Calculations on the (010) surface of Pb2SSe [Fmmm] (15.0 Å film) with r²SCAN+rVV10 yield a calculated smallest direct gap of 1.047 eV. When bulk PbS0.5Se0.5 (alloy, Fm-3m) is measured, the band gap is 0.33 eV (300 K). Calculations on the (010) surface of Cs2HfCl4Br2 [C2/m] (14.7 Å film) with HSE06 yield a calculated smallest direct gap of 4.953 eV. With N12, we obtain for NbVO5 [P21/m] a calculated smallest direct gap of 2.108 eV. With HSE06, we obtain for AcAsOZn(101) surface [No. 129] (film thickness 7.6 Å) a calculated smallest direct gap of 1.686 eV. With HSE06, we obtain for AlCuSTe(010) surface [No. 9] (film thickness 4.0 Å) a calculated smallest direct gap of 3.264 eV. Calculations on tetragonal perovskite cesium strontium chloride(100) surface (film thickness 15.5 Å) with r²SCAN+D3(BJ) yield a calculated smallest direct gap of 5.436 eV. With HSEsol, we obtain for the (010) face of magnesium silver indium sulfide Mg₂AgInS₄ [No. 8] (film thickness 8.1 Å) a calculated smallest direct gap of 2.553 eV. With HISS, we obtain for cesium tribromide(010) surface [No. 62] (film thickness 13.1 Å) a calculated smallest direct gap of 4.027 eV. With LDA, we obtain for barium magnesium fluoride(010) surface [No. 63] (film thickness 7.2 Å) a calculated smallest direct gap of 6.495 eV. In the lab, bulk BaMgF4 (Cmc21) shows an optical gap of 9.5 eV (absorption onset from transmission and excitation spectra). Calculations on the hafnium iron platinum antimonide Hf₂FePtSb₂ [No. 122] with HSE06 yield a calculated smallest direct gap of 1.764 eV. Calculations on a sheet of I₂N₂S [No. 14] (number of layers: 2) with HSE06+D3(BJ) yield a calculated smallest direct gap of 2.720 eV. Calculations on ordered Si₀.₅Ge₀.₅(100) surface [No. 51] (H-capped slab of thickness 7.8 Å) with HSEsol+SOC yield a calculated smallest direct gap of 1.690 eV. Calculations on the (112̄0) face of lead cadmium tin sulfide Pb₃CdSnS₅ [No. 160] (film thickness 4.1 Å) with HSE06 yield a calculated smallest direct gap of 2.526 eV. Calculations on N₂Si(001) surface [No. 205] (film thickness 6.7 Å) with HSE06 yield a calculated smallest direct gap of 4.682 eV. Calculations on F₄Fr₅H(001) surface [No. 87] (film thickness 12.3 Å) with HISS yield a calculated smallest direct gap of 3.611 eV. With HSE06, we obtain for ordered MgSe₀.₅Te₀.₅ [No. 156] a calculated smallest direct gap of 2.646 eV. Calculations on CoAsS [Pmn21] with HSE06 yield a calculated smallest direct gap of 1.773 eV. With GGA-PBEsol, we obtain for Cd₂IP₃ [No. 15] a calculated smallest direct gap of 1.462 eV. Experiment gives Cd2IP3 (Cc) a band gap of 1.83 eV. With r²SCAN, we obtain for intermetallic LiCaSn(112̄0) surface [No. 187] (film thickness 9.7 Å) (remark: doubtful: the gap is so narrow that the bands may be crossed or inverted) a calculated smallest direct gap of 0.286 eV. With HISS, we obtain for the (110) face of sodium cadmium arsenide NaCdAs [No. 216] (film thickness 4.6 Å) a calculated smallest direct gap of 1.371 eV. Calculations on magnesium acetylide(110) surface [No. 136] (film thickness 5.5 Å) with HSE06 yield a calculated smallest direct gap of 4.481 eV. With HISS, we obtain for the (11-20) surface of Ca2SnTe3 [P-3m1] (6.7 Å film) a calculated smallest direct gap of 0.650 eV. Calculations on a sheet of AsClSe [No. 156] (number of layers: 2) with HSE06+D3(BJ) yield a calculated smallest direct gap of 1.407 eV and a harmonic mean of the directional hole effective masses of 0.753 m0. Calculations on barium hexafluoroplumbate [No. 148] with HSE06 yield a calculated smallest direct gap of 5.686 eV. With optB88-vdW, we obtain for the (010) face of cesium strontium zinc sulfide Cs₂SrZn₂S₄ [No. 12] (film thickness 8.1 Å) a calculated smallest direct gap of 1.558 eV. Calculations on a (100) film of cesium silver bromide CsAgBr₂ (ca. 10 Å thick, outermost silver exchanged for gold) with GGA-PBEsol yield a calculated smallest direct gap of 2.580 eV. With HSE06, we obtain for BrCsHgI₂(010) surface [No. 11] (film thickness 16.8 Å) a calculated smallest direct gap of 3.346 eV. Calculations on ordered Mg₀.₅Hg₀.₅Te(110) surface [No. 122] (film thickness 6.8 Å) with HISS yield a calculated smallest direct gap of 2.534 eV. Calculations on the (010) surface of BaCaO2 [Pnma] (5.5 Å film) with HSE06 yield a calculated smallest direct gap of 2.454 eV. With HSE06, we obtain for ordered Mg₀.₅Cd₀.₅S₀.₇₅Te₀.₂₅ [No. 160] a calculated smallest direct gap of 1.392 eV. With r²SCAN, we obtain for a (110) film of Pb3S2I2 (about 12 Å thick (on the ordered crystal's own axes), with Sr for the outermost Pb) a calculated smallest direct gap of 2.053 eV. Calculations on ordered Hg₀.₂Zn₀.₈S₀.₆Se₀.₄ [No. 44] with r²SCAN yield a calculated smallest direct gap of 1.415 eV.